DFT results

Within DFT (PBE), ordered MnHg₀.₅Cd₀.₅ (Fm-3m, no. 225) (uniaxial [111] strain of -1.2%) is found to have a calculated band gap Eg of 0.00 eV. LiLu4ScS8 (F-43m) (on the lattice of LiLu4AlS8) was studied in optB88-vdW, where its conduction-band effective mass equals 0.52 m0. Mg1 S1 Se3 Zn3 (Pm, no. 6) was studied in r2SCAN meta-GGA, where its minimum distance from S to its nearest neighbors equals 2.350 Å and its maximum distance from S to its first-shell neighbors equals 2.468 Å. Within r2SCAN meta-GGA, Hf1 S2 Se2 Zr1 (C2, no. 5) (C2 site ordering, fraction of unlike pairs = 50%) is found to have a mass density of 4.221 g cm⁻³, a ⟨dNN⟩ of 2.440 Å, a lattice parameter a of 8.454 Å, a unit-cell edge length b of 10.81 Å, a unit-cell parameter c of 8.465 Å and a conventional unit-cell parameter β of 90.08 deg. Within PET-OMat-S+D3(BJ) (machine-learned potential), antifluorite lithium telluride (remark: without LO-TO splitting) is found to have a highest-frequency Γ mode without LO–TO splitting of 321 cm⁻¹. Measurements on In0.4Ga0.6As (alloy, F-43m) find a band gap of 0.9 eV (polycrystal, direct, n-type, extrapolated to 0 K, optical absorption). Within DFT (PBEsol), ordered In₀.₄Ga₀.₆As (I-4m2, no. 119) is found to have a calculated band gap Eg of 0.00 eV. Within revTPSS, a sheet of SnYSbTe4 (remark: doubtful) is found to have an ionisation energy of 5.95 eV. In experiments on ZnS (F-43m), the volume is 19.09 Å³/atom (diffraction). Within r2SCAN+D3(BJ), cubic zinc sulfide is found to have an atomic volume of 19.1 A^3/atom. Within WC, Al1 Ga1 In2 O6 (Cm, no. 8) is found to have an atomic volume of 11.7 A^3/atom. In the lab, TlSe (I4/mcm) shows a = 8.02, c = 7 Å (tetragonal, single crystal, X-ray diffraction) and a density of 8.15 g/cm³ (tetragonal). Within DFT (PBE), tetragonal thallium monoselenide is found to have a lattice parameter a of 8.254 Å, a unit-cell parameter c of 7.152 Å, a mass density of 7.726 g cm⁻³, a ⟨dNN⟩ of 2.930 Å and a closest interatomic contact involving thallium of 2.732 Å. Within WC, beta-germanium nitride ((0001) biaxial strain, ε = +1%) is found to have a calculated smallest direct gap of 1.536 eV. Nb1 O1 Te1 (Pmn2₁, no. 31) (at 20 GPa) was studied in DFT (PBEsol), where its atomic volume equals 15.5 A^3/atom. Mg1 O6 Si2 Zn1 (Pmc2₁, no. 26) was studied in r2SCAN meta-GGA (remark: doubtful: it includes the strain energy of another functional's geometry), where its ΔEf equals -2.60 eV/atom. Within DFT-LDA, ordered Ge₀.₂₅Si₀.₇₅C (Pmm2, no. 25) is found to have an atomic volume of 10.9 A^3/atom. N4 Nb1 Ti3 (P4/mmm, no. 123) was studied in SevenNet-l3i5 (machine-learned potential), where its ΔEf equals -1.55 eV/atom. Ag1 Co1 Cu1 (Imm2, no. 44) was studied in DFT (PBEsol), where its lattice parameter a equals 2.635 Å, its unit-cell edge length b equals 3.575 Å, its unit-cell parameter c equals 8.232 Å, its mass density equals 9.866 g cm⁻³ and its ⟨dNN⟩ equals 2.559 Å.